DFT results

Formula	Symmetry	System	Theory	Result	expt.
LiFeGe	F-43m	-	r²SCAN	K_0 61 GPa	-
Ca5 P3	Pnma	-	r2SCAN+rVV10	energy relative to the most stable decomposition products 28 meV atom⁻¹; E_coh per atom 3.98 eV per atom	-
Ag2 P2 Th1	P-3m1	-	HSE06	HSE06 bulk modulus 95 GPa; elastic shear modulus μ at the HSE06 level 48 GPa; E (HSE06) 124 GPa	-
Mn1 Nb1 Si1(10-11) slab	P-62m	-	r²SCAN	γ_surf 2.55 J m⁻²	-
Bi2 Ge2 S5	P-1	-	r2SCAN+rVV10	calculated density 5.48 g/cm3; energy relative to the most stable decomposition products 45 meV atom⁻¹; E_coh per atom 3.52 eV per atom	-
Al4 Fe3 Pd1	I4/mmm	-	r²SCAN	calculated density 6.12 g/cm3; E_coh per atom 4.44 eV per atom; DOS at E_F 0.365 per eV per atom	-
La2 Te5 Yb2	Pnma	-	r2SCAN+rVV10	atomic volume 33.6 Å³ per atom	-
LaSbS	P21/m	(11-1) surface	r2SCAN+rVV10	γ_surf 0.76 J m⁻²	-
Al2Mo4O9	C2/m	-	r2SCAN+U	atomic volume 11.8 Å³ per atom	-
Co2 Ni1 Pt1	Cmcm	-	r²SCAN	max. atomic moment 2.13 μ_B; net magnetization 1.25 T; abs(P(E_F)) 54 %; energetic preference for ferromagnetism over the lowest-lying alternative ordering 102 meV per magnetic atom	-
ordered BiSbTe₀.₅Se₂.₅	P2₁/m	-	r2SCAN+rVV10	atomic volume 29.1 Å³ per atom	-
B1 Sc3 Sn4	P2/c	-	r²SCAN	enthalpy of formation -0.55 eV per atom	-
Mo7 O24 Sr9	R-3	-	r²SCAN	enthalpy of formation -2.66 eV per atom	-
ordered IrSn₀.₅Ge₀.₅	Pmmn	-	r²SCAN	elastic shear modulus 63 GPa; elastic modulus (E) 169 GPa	-
Al1 Nb1 O6 Pt1	Pbcn	-	r2SCAN+rVV10	calculated density 7.41 g/cm3; energy relative to the most stable decomposition products 8 meV atom⁻¹; E_coh per atom 6.05 eV per atom	-
Au7 C1 Sn2	P-31m	-	r²SCAN	atomic volume 18.9 Å³ per atom	-
delafossite CuCoO₂	-	-	r²SCAN	atomic volume 9.8 Å³ per atom	volume = 10.05 Å³/atom (diffraction)
SrNb2O5	Cmmm	-	PET-MAD, harmonic, on a structure that the potential relaxed and DFT didn't	MLIP-predicted lowest ω_opt(Γ) (< 0 if imaginary) 88 cm⁻¹; ML-potential frequency of the top Gamma-point phonon excluding the LO shift 630 cm⁻¹; lowest cell-doubling zone-boundary phonon frequency (MLIP, imaginary modes shown as negative) 21 cm⁻¹; largest imaginary phonon frequency from a machine-learning potential (given as negative, 0 if none) 0 cm⁻¹; phonon ω_max (MLIP) 690 cm⁻¹; MLIP-predicted mean phonon wavenumber 309 cm⁻¹	-
BaSO₄ (barium sulphate)	P6₂22	-	r²SCAN	enthalpy of formation -2.39 eV per atom	BaSO4 (Pnma): formation enthalpy = -1473.2 kJ/mol (298 K)
F3 Mo2 N1	Amm2	-	r2SCAN+U	magnetic moment 0.00 μB per atom	-
Co1 Fe1 Ge2 Mg2	P-4m2	-	r²SCAN	elastic shear modulus 48 GPa; elastic modulus (E) 120 GPa	-
Bi1 Ir5	P-1	-	r²SCAN	calculated density 17.70 g/cm3; energy relative to the most stable decomposition products 46 meV atom⁻¹; E_coh per atom 6.29 eV per atom; DOS at E_F 0.79 per eV per atom	-
Cu3Nb2O6	P6/mmm	no spin	r²SCAN	enthalpy of formation -1.84 eV per atom	-
Mn4 Sn1 Te2	I4/mmm	-	r2SCAN+rVV10	max. atomic moment 4.20 μ_B; net magnetization 0.00 T; energetic preference for ferromagnetism over the lowest-lying alternative ordering -288 meV per magnetic atom	-
Be2 Cu2 O5	C2	-	r²SCAN	atomic volume 9.3 Å³ per atom	-
C2 Cu4 Mn1 S2	P1	-	r2SCAN+rVV10	calculated density 5.11 g/cm3; energy relative to the most stable decomposition products 75 meV atom⁻¹; E_coh per atom 4.86 eV per atom; DOS at E_F 0.12 per eV per atom	-
Ni18AlO38	R-3	-	r²SCAN	calculated density 4.86 g/cm3; E_coh per atom 4.38 eV per atom; DOS at E_F 0.32 per eV per atom	-
Mn1 Mo1 O4 Sc1	Imma	-	r2SCAN+U	max. atomic moment 4.09 μ_B; net magnetization 0.00 T; energetic preference for ferromagnetism over the lowest-lying alternative ordering -82 meV per magnetic atom	-
As2 Mn2 Se5	P6₃/mmc	-	r2SCAN+rVV10	atomic volume 21.6 Å³ per atom	-
Hg1 Na1 Ti1	Pmm2	-	r²SCAN	magnetic moment 0.04 μB per atom	-
MgRu5	P312	-	r²SCAN	calculated density 9.85 g/cm3; energy relative to the most stable decomposition products 71 meV atom⁻¹; E_coh per atom 5.50 eV per atom; DOS at E_F 0.75 per eV per atom	-
tetragonal SiS2	I-42d	-	r2SCAN+rVV10	magnetic moment 0.00 μB per atom	-